First-principles data

| Crystal | Symmetry | System | Theory | Remark | Result | experiment |
|---|---|---|---|---|---|---|
| ScVSn2 | Pmn21 | spins alternating (001) planes | r2SCAN meta-GGA | doubtful: it includes the strain energy of another functional's geometry | ΔE with respect to the FM-initialized state -26.68 meV per V atom | - |
| rock-salt ZrN | Fm-3m | - | DFT (PBE) | - | mean atomic volume 12.3 Å^3/atom | volume 11.99 Å³/atom (diffraction) |
| Pb3S2Se | P-3m1 | - | DFT (PBEsol) | - | Voigt–Reuss–Hill shear modulus 32.11 GPa; modulus of elasticity (Hill average) 81.32 GPa; elastic constant C11 98.96 GPa; elastic constant C12 30.03 GPa; elastic constant C13 45.31 GPa; elastic constant C33 82.98 GPa | - |
| Hf | Im-3m | - | r2SCAN meta-GGA | - | mean atomic volume 22.0 Å^3/atom | Hf (P63/mmc): volume 22.35 Å³/atom (diffraction) |
| Cs2LiInCl6 | P4/mmm | - | DFT (PBEsol) | - | computed bandgap 1.00 eV | - |
| TiSiO4 | Cmmm | - | WC | - | CBM effective mass 0.80 m_0 | - |
| Ca2GaTaO6 | I4/m | on the lattice of Sr2GaTaO6 | DFT (PBEsol) | - | computed bandgap 3.95 eV | - |
| orthorhombic GeS | Pnma | +1% biaxial strain in the (100) plane | rev-vdW-DF2 | - | computed bandgap 1.28 eV | unstrained GeS (Pnma): band gap 1.6 eV |
| rutile-type ZrO2 | - | -0.75% biaxial strain parallel to (001) | PET-OMat-S+D3(BJ) (machine-learned potential) | - | strain energy Es 1.495 meV atom⁻¹; mean biaxial stress (tension positive) -2.501 GPa | - |
| SnS2 (tin sulfide) | Fd-3m | - | PBE+D3(BJ) | - | ΔHf -0.53 eV atom⁻¹ | SnS2 (P-3m1): formation enthalpy -167 kJ/mol (298 K) |
| intermetallic MnCoNi2 | Pmmm | - | DFT-LDA | - | electronic density of states near the Fermi level (within about 0.2 eV) 1.412 states/eV per atom; average vF 1.930 10⁵ m/s; spin polarisation in the vicinity of the Fermi level 1.77 %; largest local magnetic moment (spin contribution) 2.667 Bohr magnetons | - |
| In2GaP2As | P3m1 | - | DFT (PBE) | - | computed Eg^dir 0.235 eV | - |